DFT results

RhTe (#194)
functional: PBE
remark: without LO-TO splitting
highest phonon wavenumber at q = 0 (without LO–TO splitting): 179 cm-1

w-InN
functional: vdW-DF-C09
remark: without LO-TO splitting
highest phonon wavenumber at q = 0 (without LO–TO splitting): 543 cm-1
observed: InN (F-43m): highest zone-centre phonon 457 cm⁻¹ (film, Raman scattering)